DFT results

| Formula | Space group | System | lab value | Functional | Remark | Result |
|---|---|---|---|---|---|---|
| chalcopyrite AgInTe$_2$ | - | (110)-oriented surface, slab thickness = 4.5 Å | - | LDA | - | average nearest-neighbor distance ⟨d$_{NN}$⟩ 2.683 Å; slab thickness between the outermost nuclei 3.213 Å; shortest nearest-neighbor distance 2.645 Å |
| Cs$_2$Ag$_2$I$_3$Cl$_3$ | Fmm2 | - | - | PBE | - | ΔE$_f$ -1.0 eV atom⁻¹ |
| HfTiTe$_4$ | P$\bar{3}$m1 | neutral Hf vacancy, supercell of 24 atoms | - | PBE+D3(BJ) | - | average displacement of first-nearest-neighbor atoms away from the defect site -0.096 Å; maximum atomic displacement in the host lattice 0.097 Å |
| Ni$_2$In$_3$ | P$\bar{3}$m1 | (0001)-oriented surface, slab thickness = 5.3 Å | - | LDA | doubtful: it includes the strain energy of another functional's geometry | γ$_{surf}$ 1.3 J m-2 |
| CoNiAl$_2$ | P2$_1$ | (100)-oriented surface, slab thickness = 4.6 Å | - | PBE | - | γ$_{surf}$ 1.8 J m-2 |
| Sn$_2$SSe | Pmc2$_1$ | 2D sheet, 2-layer | - | LDA | doubtful | CBM depth below vacuum 3.8 eV |
| Hf2TiSiO8 | I-4m2 | - | - | HSE06 | doubtful: it includes the strain energy of another functional's geometry | ΔE$_{mix}$ vs. I41/amd HfSiO$_4$ and I41/amd HfTiO$_4$ 10.32 meV/atom |
| TiAlAs | Fdd2 | (010) surface, 6.7 Å film | - | revPBE | - | density of states within about 0.2 eV of the Fermi energy 0.894 states/eV per atom |
| Ga$_3$PSb$_2$ | Imm2 | (010)-oriented surface, slab thickness = 12.7 Å | - | SCAN | doubtful: it includes the strain energy of another functional's geometry | γ$_{surf}$ 0.6 J m-2 |
| AlInGa2Sb4 | Cm | - | - | revPBE | doubtful: it includes the strain energy of another functional's geometry | ΔE$_f$ -0.1 eV atom⁻¹ |
| Ba2SrSnHf4O12 | I4/mmm | - | - | r2SCAN | doubtful: the cell and its end members may not have kept one structure | ΔE$_{mix}$ vs. P4/mmm BaSrHf$_2$O$_6$ and P4/mmm BaSnHf$_2$O$_6$ -0.742 meV/atom |
| rock-salt InN | Fm-3m | (110) surface, 6.6 Å film | - | PBEsol | - | work function 4.5 eV |
| Al$_3$InPAs$_3$ | Pm | neutral Al-on-In antisite, 32-atom supercell, referenced to the pure elements | - | AM05 | doubtful: it includes the strain energy of another functional's geometry | E$_f$ -0.6 eV |
| Ag$_2$CuSn | P2$_1$/m | (100)-oriented surface, slab thickness = 14.6 Å | - | PBEsol | - | calculated bandgap energy 0.0 eV |
| Sn$_4$Se$_5$S$_3$ | Cm | 2D sheet, 2-layer | - | r²SCAN+D3(BJ) | - | average nearest-neighbor distance ⟨d$_{NN}$⟩ 2.634 Å; thickness t measured between outermost atomic centres 9.340 Å; avg. interlayer spacing 6.149 Å |
| WSSe | P$\bar{3}$m1 | - | WSSe (P3m1): optical gap = 1.9 eV (film, 1 layer, 0 K, photoluminescence) | HSEsol | - | calculated bandgap energy 1.2 eV |
| AgMnPO$_4$ | P$\bar{1}$ | substitutional Si impurity at the P site (site 1 of 2), 1 out of 4 | - | r2SCAN | doubtful | ΔE$_{sub}$ -0.4 eV |
| AlGaB$_2$P$_4$ | P$\bar{4}$2m | - | - | PET-OMAD-S+D3(BJ) (machine-learned potential) | doubtful: the cell and its end members may not have kept one structure | ΔE$_{mix}$ vs. P$\bar{4}$3m AlGa$_3$P$_4$ and P$\bar{4}$3m AlB$_3$P$_4$ 54.48 meV/atom |
| SrBiSbO6 | P312 | (11-20) surface, 8.2 Å film | - | PBEsol | - | average nearest-neighbor distance ⟨d$_{NN}$⟩ 2.031 Å; slab thickness between the outermost nuclei 7.527 Å; shortest nearest-neighbor distance 1.857 Å |
| TiSe | Pnma | - | volume = 17.56 Å³/atom (diffraction) | PBE | - | volume per atom 18 Å³/atom |
| rock-salt SrS | Fm-3m | neutral H interstitial, 32-atom cell, S-rich | - | PBE | - | E$_f$ 1.9 eV |
| GaF$_3$ | Pm$\bar{3}$m | - | GaF3 (R-3c): refractive index = 1.438 (at 589 nm) | PBEsol | - | average high-frequency dielectric constant 2.161; n$_∞$ (orientational average) 1.470; refractive index difference n$_e$ − n$_o$ 0.000 |
| zinc-blende AlAs | F-43m | (110) surface, 10.1 Å film | AlAs (F-43m): electron affinity = 3.5 eV (300 K) | LDA | - | CBM depth below vacuum 4.7 eV |
| monoclinic InGaAl₂N₄ (010) surface | Cm, No. 8 | d_slab = 6.4 Å | - | HSE06@PBE | - | CBM depth below vacuum 3.7 eV |